## beta-BiI [C2/m]
rev-vdW-DF2 results
cell volume per atom: 40.5 Å³/atom
measured: volume = 39.78 Å³/atom (diffraction)

## CNa₂O₇SbSn [P2₁/m, monoclinic]
PBEsol results
cell volume per atom: 15.2 Å³/atom

## Ge₂HfNi₃Si₂ [Pm, monoclinic], at 3 GPa
LDA results
cell volume per atom: 13.8 Å³/atom

## ReS₃SeV [P3m1, trigonal]
PBE+D3(BJ) results
cell volume per atom: 16.9 Å³/atom